According to PBEsol, Cu2Zn4Ni [I4/mmm] (constrained to the NiAu4Cu2 lattice) has a density of states within about 0.2 eV of the Fermi energy of 0.360 states/eV per atom and a maximum spin magnetic moment on a single atom of 0.000 Bohr magnetons. At the revTPSS level, ordered In0.75Ga0.25Sb [R-3m] shows a density of states within about 0.2 eV of the Fermi energy of 0.620 states/eV per atom. At the LDA level, GaNi2Pt [P4/mmm] shows a density of states within about 0.2 eV of the Fermi energy of 0.988 states/eV per atom, an avg. Fermi velocity vF of 2.494 10⁵ m/s, a spin polarisation of the electronic states near the Fermi level of -16.80 % and a maximum spin magnetic moment on a single atom of 0.192 Bohr magnetons. According to HSE06, In2AgSrGe [I4mm] has a density of states within about 0.2 eV of the Fermi energy of 0.205 states/eV per atom. At the AM05 level, WVC2 [Amm2] shows a density of states within about 0.2 eV of the Fermi energy of 0.736 states/eV per atom. According to r2SCAN, Rh5Zn [P4/mmm] (+0.8% biaxial strain in the (001) plane) has a density of states within about 0.2 eV of the Fermi energy of 1.235 states/eV per atom, a total energy per atom referenced to zero strain of 1.898 meV/atom and a mean in-plane stress (negative in compression) of 2.537 GPa. At the PBEsol level, tetracobalt nitride [Pm-3m] (+1.6% (001) biaxial strain) shows a density of states within about 0.2 eV of the Fermi energy of 1.330 states/eV per atom, a spin polarisation of the electronic states near the Fermi level of -79.49 %, a maximum spin magnetic moment on a single atom of 1.939 Bohr magnetons, a total energy per atom referenced to zero strain of 7.636 meV/atom and a mean in-plane stress (negative in compression) of 7.514 GPa. As measured, Co4N (Pm-3m) has an ordered moment of 1.75 μB (film, for Co, 17 K, polarised neutron reflectivity at 0.5 T). According to MS2, AlZnTi [P-6m2] has a density of states within about 0.2 eV of the Fermi energy of 0.426 states/eV per atom and an avg. Fermi velocity vF of 3.712 10⁵ m/s.